Calculated properties

- orthorhombic copper carbodiimide(100) slab (Cmcm, no. 63), 4.5 Å thick film: PBEsol density of states N(E) averaged over approximately E_F ± 0.4 eV 0.479 states/eV per atom
- tetragonal TiAu4 (I4/m, no. 87): r²SCAN+SOC density of states N(E) averaged over approximately E_F ± 0.4 eV 0.689 states/eV per atom
- monoclinic Ta3W3Mo (Cm, no. 8), substitutional bismuth on the tungsten site (Bi_W) (site 1 of 3), sublattice concentration 1/12: r2SCAN substitution energy 3.1 eV
- cubic Sc4Rh7Ge6 (Im-3m, no. 229): r2SCAN density of states N(E) averaged over approximately E_F ± 0.4 eV 0.409 states/eV per atom
- tetragonal Rh2MoO6 (P4_2/mnm, no. 136): r2SCAN cell parameter a 4.609 Å, cell length c 9.075 Å, ρ_calc 6.852 g/cm³, mean nearest-neighbour (NN) spacing 1.941 Å, minimum nearest-neighbour distance 1.913 Å; vs observed: a = 4.606, c = 9.063 Å (diffraction)
- trigonal KAgRuF6 (P312, no. 149): r²SCAN+rVV10 (remark: doubtful: the cell's symmetry or starting geometry may have kept it from a lower structure) maximum site-projected spin moment 1.340 μ_B
- rhombohedral Ti2CuAl3 (R-3m, no. 166), neutral copper vacancy defect (Vac_Cu), 48-atom supercell, elemental reference states: PBEsol formation energy E_f 1.8 eV
- monoclinic La6Co2N(010) slab (C2/m, no. 12), 5.7 Å thick film: PBEsol mean nearest-neighbour (NN) spacing 2.343 Å, film thickness (nucleus to nucleus) 4.429 Å, minimum nearest-neighbour distance 2.181 Å